crystal & symmetry & system & experiment & method & remark & result \\
\hline
TiRb2Cl6 & P-3m1, No. 164 & - & - & RS-DDH & - & calculated band gap Eg 4.7 eV \\
ScYS2 & Cm, No. 8 & - & - & BEEF-vdW & - & density of states within about 0.4 eV of the Fermi energy 0.392 states/eV per atom \\
MgZr2ScN & P4/mmm, No. 123 & +1.6% (001) biaxial strain & - & r²SCAN & - & lowest optical-branch frequency at the BZ center (negative for an imaginary mode) 178.8 cm⁻¹ \\
YAl3 & Pm-3m, No. 221 & at the lattice parameters of Mg3Y & - & HSE & - & calculated band gap Eg 0.0 eV \\
Sc4SrBa2O9 & R-3m, No. 166 & - & - & GGA-PBEsol & - & elastic Debye temperature θD 499.1 K \\
Ti4MoWAl6 & C2/m & - & - & GGA-PBEsol & - & E_f -0.3 eV per atom \\
Sr5AsP7 & Cm, No. 8 & - & - & PET-OMat-S (machine-learned potential) & - & G_Hill 28.44 GPa; modulus of elasticity (Hill average) 69.86 GPa; polycrystalline Poisson's ratio ν (Hill average) 0.228; speed of sound (longitudinal, polycrystalline) 4.794 km s⁻¹; shear sound speed (polycrystalline) 2.845 km s⁻¹; elastic Debye temperature θD 314.5 K \\
GaLiRb2F6 & Fm-3m, No. 225 & - & - & N12 & - & lowest optical-branch frequency at the BZ center (negative for an imaginary mode) 102.7 cm⁻¹; orientationally averaged electronic relative permittivity εr,∞ 2.162; mean long-wavelength refractive index 1.470; refractive index difference ne − no 0.000 \\
YPt2Zn3 & Imm2 & - & - & HSE & - & volume 17 Å³ per atom \\
ordered Ca0.25Sr0.75S & P4/mmm, No. 123 & +3% (100) biaxial strain & - & r²SCAN & - & εs 13 \\
Nb3Ti2Mo & Amm2 & - & - & GGA-PBEsol & without LO-TO splitting & highest phonon wavenumber at q = 0 (without LO–TO splitting) 224 cm⁻¹ \\
B4 MgO & - & - & MgO (rock salt, Fm-3m): band gap = 7.83 eV & r2SCANh & - & calculated band gap Eg 5.1 eV \\